DFT results

hexagonal Zr2Cu3Zn [P6_3/mmc, no. 194] | DFT-r2SCAN | cell volume per atom: 15.4 Å³ per atom
La4SiSbSe2 [P2/m] | r²SCAN+rVV10 | interband contribution to ε2 at 3 eV: 7.8 | interband contribution to ε2 at 5 eV: 7.9
tetragonal Sr2MgPd4Zn3 [P-4m2, no. 115] | DFT-r2SCAN | stiffness coefficient c11: 108 GPa | stiffness coefficient c12: 47.5 GPa | stiffness coefficient c13: 67.9 GPa | stiffness coefficient c33: 106 GPa | stiffness coefficient c44: 27.8 GPa | stiffness coefficient c66: 26.2 GPa
trigonal Ni2ZnAl2 [P-3m1, no. 164] | DFT-r2SCAN | N_3d(EF) of Ni in states/(eV·Ni atom): 0.40 | N_3d(EF) of Zn in states/(eV·Zn atom): 0.019 | N_3p(EF) of Al in states/(eV·Al atom): 0.35
Sr2Zn2Sn [C2/m] | DFT-r2SCAN | G: 24.3 GPa | Young's modulus E: 59.4 GPa | negative ratio of transverse to axial strain: 0.22 | D_calc: 4.96 g cm⁻³ | inverse volume compressibility: 35.2 GPa | universal elastic anisotropy index: 0.25
Sc2Zn3Ge3 [Pmmm] | DFT-r2SCAN | occupation n_3d per Sc atom: 2.3 | DOS-weighted average of E − EF over occupied Sc 3d states: -2.40 eV | occupation n_3d per Zn atom: 10 | DOS-weighted average of E − EF over occupied Zn 3d states: -7.74 eV | occupation n_4s per Ge atom: 1.6 | DOS-weighted average of E − EF over occupied Ge 4s states: -8.80 eV
monoclinic RbMnVCl6 [C2, no. 5] | r²SCAN+U+rVV10 | on-site magnetic moment m_Mn: 4.49 μ_B | on-site magnetic moment m_V: 1.76 μ_B
monoclinic K2Mn2CrO6 [C2, no. 5] | r²SCAN+U shifted to the HSE06 gap | calculated excess of the optical onset over the energy gap: 0.52 eV | direct absorption onset at α = 10 μm⁻¹: 3.46 eV | linear absorption coefficient (direct transitions, 589 nm): 0.00 per μm | ideal solar cell efficiency for a 0.5 μm thick absorber with direct absorption only: 2.7 %
monoclinic Sr3BiGaO6 [P2_1/c, no. 14] | DFT-r2SCAN | occupation n_6s per Bi atom: 1.6 | bismuth 6s band centre (filled states only, valence band top at zero): -9.03 eV | occupation n_6p per Bi atom: 1.6 | bismuth 6p band centre (filled states only, valence band top at zero): -3.71 eV | occupation n_4s per Ga atom: 0.5 | gallium 4s band centre (filled states only, valence band top at zero): -6.43 eV
Hg2ZnTe3 [Cc] | DFT-HSE06 | calculated direct band gap: 0.66 eV | calculated energy gap including spin-orbit interaction: 0.36 eV | calculated lowest direct energy gap with spin–orbit effects: 0.36 eV
triclinic LaTiO2N [P1, no. 1] | DFT-r2SCAN | electron effective mass m* along a direction tilted 15° from the reciprocal axis a*: 0.65 mₑ | electron effective mass me* (15° off the b-axis): 0.73 mₑ
rhombohedral La8AsTe4S3 [R-3m, no. 166] | r²SCAN+rVV10 | DOS-weighted average of E − EF over occupied As 4p states: -2.77 eV | occupation n_5s per Te atom: 1.6 | DOS-weighted average of E − EF over occupied Te 5s states: -11.94 eV | occupation n_5p per Te atom: 4.4 | DOS-weighted average of E − EF over occupied Te 5p states: -3.63 eV | occupation n_3p per S atom: 4.5
monoclinic C5H8IN3 [P2_1/c, no. 14] | r²SCAN+rVV10 | cell volume per atom: 11.1 Å³ per atom; vs lab value: volume = 11.41 Å³/atom (100 K, diffraction)
monoclinic SrPd3P2 [C2/m, no. 12] | DFT-r2SCAN | P–P nearest-neighbor distance: 2.20 Å | nearest-neighbour Pd–P distance: 2.40 Å | nearest-neighbour Sr–P distance: 3.14 Å
tetragonal Y4Bi3Te [I4/mmm, no. 139] | r²SCAN+rVV10 | volume-normalized absorption cross section of a small nanosphere in water (400–700 nm): 11 μm²/μm³ | volume-normalized absorption cross section of a small nanosphere in water (700–1350 nm): 5.2 μm²/μm³
rhombohedral Cs2SrU3Se8 [R3m, no. 160] | r²SCAN+rVV10 | on-site magnetic moment m_U: 2.02 μ_B